Computed values

We ran DFT (LDA) on TiNbMoRu4Ag [#99] (2/2 superlattice) and found that its density of states within about 0.4 eV of the Fermi level is 0.600 states/eV per atom.
We ran DFT-PBEsol on TaMoIrRh [#47] and found that its density of states within about 0.4 eV of the Fermi level is 0.768 states/eV per atom.
We ran DFT (LDA) on IrRh2Al3 [P4/mmm] and found that its density of states within about 0.4 eV of the Fermi level is 0.336 states/eV per atom.
We ran DFT-PBEsol on VRuNiPt [#47] and found that its density of states within about 0.4 eV of the Fermi level is 0.968 states/eV per atom.
We ran DFT-PBEsol on Ge2SnPbC2 [#25] (2/2 superlattice) (remark: doubtful: the cells may differ in a second way, such as a distortion that only some of them made, so their differences needn't come from the stated change) and found that its density of states within about 0.4 eV of the Fermi level is 0.306 states/eV per atom.
We ran DFT-r2SCAN on V2Fe [#139] (remark: doubtful) and found that its density of states within about 0.4 eV of the Fermi level is 0.684 states/eV per atom, its spin polarisation near the Fermi level is 20.69 %, its largest spin moment on one atom is 2.045 μB and its orbital moment of the most magnetic element is 0.031 μB.
We ran DFT-r2SCAN on LuScMn2Ru2Si4 [C222] and found that its density of states within about 0.4 eV of the Fermi level is 0.342 states/eV per atom, its spin polarisation near the Fermi level is 15.63 % and its largest spin moment on one atom is 3.045 μB.
When Zr2Nb2AlGa [#129] (2/2 superlattice) is calculated with SG4, the density of states within about 0.4 eV of the Fermi level is 0.839 states/eV per atom.
We ran r²SCAN+SOC on CeAuGe [#186] (remark: doubtful: the cells may be in different spin or electronic states, so their differences needn't come from the stated change) and found that its density of states within about 0.4 eV of the Fermi level is 1.204 states/eV per atom, its largest spin moment on one atom is 0.922 μB and its largest orbital moment on one atom, in size is 0.090 μB. As measured, CeAuGe (P63mc) has an ordered moment of 1.1 μB (for Ce, neutron powder diffraction).
When AgInSe2 [#31] is calculated with LAK, the density of states within about 0.4 eV of the Fermi level is 0.054 states/eV per atom.
We ran DFT (LDA) on CrRuFeGa [#216] and found that its density of states within about 0.4 eV of the Fermi level is 0.964 states/eV per atom, its spin polarisation near the Fermi level is 58.88 % and its largest spin moment on one atom is 1.079 μB.
When Ni6SnSb [R-3m] (2 + 2 superlattice) is calculated with DFT-PBEsol, the density of states within about 0.4 eV of the Fermi level is 0.619 states/eV per atom.
We ran HISS on CaLaCu2Si2Ge2 [Cm] (2 + 2 superlattice) and found that its density of states within about 0.4 eV of the Fermi level is 0.219 states/eV per atom.
We ran DFT-PBEsol on Mn2CoNi [#65] and found that its density of states within about 0.4 eV of the Fermi level is 1.441 states/eV per atom, its spin polarisation near the Fermi level is 26.33 % and its largest spin moment on one atom is 1.021 μB.
We ran DFT-r2SCAN on ordered Cd0.5Hg0.5Se [#166] and found that its density of states within about 0.4 eV of the Fermi level is 0.379 states/eV per atom.
We ran r²SCAN+SOC on CaYS2 [#123] and found that its density of states within about 0.4 eV of the Fermi level is 0.278 states/eV per atom.
When Sc4CoZnAlGa [#166] (2/2 superlattice) is calculated with BEEF-vdW, the density of states within about 0.4 eV of the Fermi level is 0.556 states/eV per atom, the spin polarisation near the Fermi level is 9.49 % and the largest spin moment on one atom is 1.130 μB.
We ran AM05 on NaLaNiCuAs2 [#187] (2/2 superlattice) and found that its density of states within about 0.4 eV of the Fermi level is 0.525 states/eV per atom.
When NbWFe2Co8 [#115] (1/1 superlattice) is calculated with DFT-PBEsol, the density of states within about 0.4 eV of the Fermi level is 1.296 states/eV per atom, the spin polarisation near the Fermi level is -50.00 % and the largest spin moment on one atom is 2.541 μB.
When YSi3 [#63] is calculated with AM05, the density of states within about 0.4 eV of the Fermi level is 0.347 states/eV per atom.
We ran DFT (LDA) on BaSrSb4 [P-1] (2 + 2 superlattice) and found that its density of states within about 0.4 eV of the Fermi level is 0.236 states/eV per atom.
We ran DFT (LDA) on CrMoP2 [#164] (1/1 superlattice) and found that its density of states within about 0.4 eV of the Fermi level is 0.539 states/eV per atom.
We ran vdW-DF3-opt1 on rutile NbO2 [P42/mnm] and found that its density of states within about 0.4 eV of the Fermi level is 0.475 states/eV per atom.
We ran HISS on NbVC2 [#47] (3/3 superlattice) and found that its density of states within about 0.4 eV of the Fermi level is 0.351 states/eV per atom.
We ran DFT (LDA) on SrAlBi2 [#123] and found that its density of states within about 0.4 eV of the Fermi level is 0.442 states/eV per atom.
We ran DFT-r2SCAN on La4Zn2Al [#166] and found that its density of states within about 0.4 eV of the Fermi level is 1.008 states/eV per atom.
We ran DFT (LDA) on Pd3CuIn [#15] and found that its density of states within about 0.4 eV of the Fermi level is 0.414 states/eV per atom.
We ran WC on HfVNi2Ge2 [Pmm2] (1 + 1 superlattice) and found that its density of states within about 0.4 eV of the Fermi level is 0.800 states/eV per atom, its spin polarisation near the Fermi level is 5.55 % and its largest spin moment on one atom is 0.188 μB.
We ran r²SCAN+rVV10 on Ca4CdSnPb [#160] (1/1 superlattice) and found that its density of states within about 0.4 eV of the Fermi level is 0.222 states/eV per atom.
We ran DFT-HSE06 on Ir4CoPtNi2 [#115] (2/2 superlattice) and found that its density of states within about 0.4 eV of the Fermi level is 0.755 states/eV per atom.
We ran SCAN on RhSnPb [#64] (1/1 superlattice) and found that its density of states within about 0.4 eV of the Fermi level is 0.429 states/eV per atom.
When Pt2Pd2Fe3Co3 [#25] (1/1 superlattice) is calculated with DFT-PBEsol, the density of states within about 0.4 eV of the Fermi level is 1.038 states/eV per atom, the spin polarisation near the Fermi level is -45.55 % and the largest spin moment on one atom is 2.874 μB.